Calculations on YZrS2 [R-3m] (at 12 GPa) with WC yield a near-Fermi-level density of states (DOS, window half-width ≈ 0.2 eV) of 0.429 states/eV per atom and an average band velocity magnitude at EF of 7.936 10⁵ m/s.

Calculations on K2Na6Mn5O10 [Cm] with PBE+U yield a largest on-site spin moment of 3.650 μB.

With PET-OMat-S+D3(BJ) (machine-learned potential), we obtain for ordered Cs0.25Rb0.75H [Pm-3m] (ε_[110] = -0.75%, uniaxial) a mean atomic volume of 27.6 Å^3/atom.

Calculations on Li2CdGeO4 [C2/m] with GW (G0W0@PBEsol) yield a calculated smallest valence-to-conduction band gap at the same k-point of 3.951 eV.

Calculations on 2H-Si0.5Ge0.5 (ε_[1-100] = -0.75%, uniaxial) with PBEsol (remark: doubtful: the gap is so narrow that the bands may be inverted) yield an orientationally averaged effective hole mass (harmonic average) of 0.173 m₀.

Calculations on Cs2TaCl6 [Fm-3m] with r2SCAN yield a mean atomic volume of 31.0 Å^3/atom. Measurements on it find a volume of 30.10 Å³/atom (200 K, diffraction).

Calculations on CaSrSn2O6 [P4/mmm] with PBEsol (remark: doubtful) yield an orientationally averaged effective hole mass (harmonic average) of 0.990 m₀.

Calculations on BaCuF4 [Cmc2_1] (ε = +2% along [100], all other strain components zero) with PBEsol yield a near-Fermi-level density of states (DOS, window half-width ≈ 0.4 eV) of 0.321 states/eV per atom and an energy difference ΔE with respect to the unstrained lattice of 1.401 meV atom⁻¹.